First-principles data

r²SCAN run on InPd2Th2 [P4/mbm], (100) slab, 11.7 Å slab finished: D(E) averaged from about 0.2 eV below to about 0.2 eV above E_F = 0.817 states/eV per atom
GGA-PBEsol run on NiCo2Fe3 [P3m1], (11-20) slab, 4.9 Å slab (remark: not the ground state) finished: net magnetization = 2.0 μ_B/atom
HSE run on spinel magnesium indium selenide, neutral Se vacancy (V(Se)), 28 atoms per supercell finished: computed maximum gap around the Fermi energy = 1.430 eV, computed energy gap between occupied and unoccupied states = 1.430 eV
SOGGA run on Y3RhPd2InSn2 [Amm2], (010) surface, 19.9 Å film (remark: doubtful: it includes the strain energy of another functional's geometry) finished: surface energy γ = 1.5 J/m2
WC run on Te2SeSO8 [Cm] finished: computed electronic band gap = 2.8 eV
GGA-PBEsol run on Zn2Cu7, slab model of the (10-10) surface, thickness ≈ 12 Å finished: D(E) averaged from about 0.2 eV below to about 0.2 eV above E_F = 0.361 states/eV per atom
SG4 run on ZnY2Sb4 [P-4m2], neutral Sb vacancy (V(Sb)) (site 2 of 3), 28-atom simulation cell, with respect to the elemental phases (remark: doubtful: it includes the strain energy of another functional's geometry) finished: formation energy E_f = 1.4 eV
GGA-PBEsol run on Rh3FeSc4 [I4/mmm], (100) slab, 8.9 Å slab finished: surface energy γ = 2.0 J/m2
HSE run on InNbTi2 [Cmcm], (001) slab, 4.7 Å slab (remark: doubtful: the cells may differ in a second way, such as a distortion that only some of them made, so their differences needn't come from the stated change) finished: D(E) averaged from about 0.2 eV below to about 0.2 eV above E_F = 0.778 states/eV per atom
rev-vdW-DF2 run on D019 SnTi3, (10-10) slab, 5.1 Å slab finished: D(E) averaged from about 0.2 eV below to about 0.2 eV above E_F = 2.034 states/eV per atom
DFT-LDA run on cubic perovskite caesium calcium hydride finished: bulk modulus B = 28 GPa
GGA-PBEsol run on NaCl-type lutetium monobismuthide, Si dopant on a Bi site (Si(Bi)), dopant: Si, 6.25% finished: D(E) averaged from about 0.4 eV below to about 0.4 eV above E_F = 0.182 states/eV per atom
PET-OMat-S (machine-learned potential) run on Ti6BSb2 [P-62m] finished: volume = 17 Å3/atom
TASK run on Pt3GeBi5, (10-10) film, about 11 Å thick (on the ordered crystal's own axes), with As for the outermost Bi finished: D(E) averaged from about 0.2 eV below to about 0.2 eV above E_F = 0.457 states/eV per atom
AM05 run on AlB2-type magnesium diboride, Zr dopant on a Mg site (Zr(Mg)), site fraction 1/24 finished: D(E) averaged from about 0.4 eV below to about 0.4 eV above E_F = 0.217 states/eV per atom
r²SCAN run on WTaS3Se, neutral W vacancy (V(W)) in a sheet, 36-atom simulation cell, with respect to the elemental phases finished: formation energy E_f = 5.3 eV
WC run on AlGa2PSb2 [Cm], Te dopant on a Sb site (Te(Sb)), site fraction 1/10 (remark: doubtful: it includes the strain energy of another functional's geometry) finished: ΔE_sub = 0.2 eV
GGA-PBEsol run on AgPdSrBa [F-43m] finished: D(E) averaged from about 0.4 eV below to about 0.4 eV above E_F = 0.518 states/eV per atom
HSE run on CuSiF6 [P-1] finished: volume = 12 Å3/atom
HSE run on ZnCd4S4Te [R3m], (11-20) slab, 4.1 Å slab finished: ionization potential (IP) = 6.5 eV
r²SCAN run on GaAu2MgBa [I-4m2] finished: lattice parameter a = 4.457 angstrom, unit cell dimension c = 12.09 angstrom, ρ = 8.647 g/cm3, average distance from each atom to its closest neighbor = 2.857 angstrom, minimum nearest-neighbour distance = 2.699 angstrom
DFT-LDA run on W2NbGe2Si4 [Fmm2] finished: D(E) averaged from about 0.4 eV below to about 0.4 eV above E_F = 0.269 states/eV per atom
r²SCAN run on thallous triiodide (TlI3) [Pnma], (001) slab, 4.8 Å slab finished: electron affinity = 4.3 eV
DFT-LDA run on OsRu2P12 [P1] (remark: doubtful) finished: m_h* (harmonic average over directions) = 0.563 m_0
r2SCAN+D3(BJ) run on HfTeSe4 [P2/m], nanosheet, 1L nanosheet finished: cleaving energy = 0.3 J/m2
N12 run on ZrS2 [R-3m], sheet, 5 layers finished: ionization potential (IP) = 6.3 eV; vs observed: ZrS2 (P-3m1): ionisation energy 6.9 eV (single crystal, (001) face, photoemission threshold)
r²SCAN run on Ti4RuAg [P4/mmm] finished: volume = 16 Å3/atom
GGA-PBEsol run on Al8Ca3Ba [Cm], Sn dopant on an Al site (Sn(Al)) (site 2 of 4), site fraction 1/24 finished: ΔE_sub = -0.3 eV
r²SCAN run on Zn2RhBa [R3m] finished: minimum optical phonon frequency ω_min at the Γ point (imaginary modes negative) = 37.67 cm-1
HSE run on SrPt2As2 [P21/c], (010) surface, 4.5 Å film finished: D(E) averaged from about 0.4 eV below to about 0.4 eV above E_F = 0.293 states/eV per atom
HSE12s run on Mn2PbO6 [P-31m] (remark: not the ground state) finished: net magnetization = 0.7 μ_B/atom
r²SCAN run on CoSb2-type iridium dinitride, Sb dopant on an Ir site (Sb(Ir)), site fraction 1/16 finished: lattice parameter a = 4.857 angstrom, length of lattice vector b = 4.906 angstrom, unit cell dimension c = 4.892 angstrom, mean dopant-site bond length (CN = 6) = 2.120 angstrom, per-atom volume change ΔV/V_0 = 1.351 %